Computed values

formula	space group	system	method	calculated band gap [eV]	expt.
3C-SiC	F-43m, cubic	-	PBE0	3.06	band gap 2.3 eV (β (cubic, 3C))
cubic AlLaO3	Pm-3m, cubic	-	HSE06 hybrid DFT	4.80	AlLaO3 (R-3c): band gap 5.6 eV (single crystal, optical measurement)
cubic perovskite TiSrO3	-	-4.5% biaxial strain in the (111) plane, other dimensions held	r2SCAN meta-GGA	2.34	unstrained TiSrO3 (Pm-3m): band gap 3.2 eV (bulk)
TiCu	P4/nmm	-3% biaxial strain in the (001) plane	r2SCAN meta-GGA	0.00	-
MnLi2SiO4	Fmm2, orthorhombic	+1% biaxial strain in the (100) plane	PBE0	4.98	-
ordered Ba0.5Ca0.5TiO3	Cm, monoclinic	-	rSCAN	2.59	-
orthorhombic NiGe	Pnma, orthorhombic	+0.75% biaxial strain in the (001) plane	AM05	0.00	-
InGa2BN4	Cm	at 5 GPa	LAK	1.77	-
ordered MoSe0.5Te1.5	-	sheet	DFT-LDA	1.12	-
MgLa2TiO6	R-3	-	PBE+U	3.73	-
SnSi11	P3m1, trigonal	-2.25% biaxial strain in the (0001) plane, other dimensions held	rSCAN	0.00	-
NbBGe2	R3m, rhombohedral	at 10 GPa	DFT (PBEsol)	0.00	-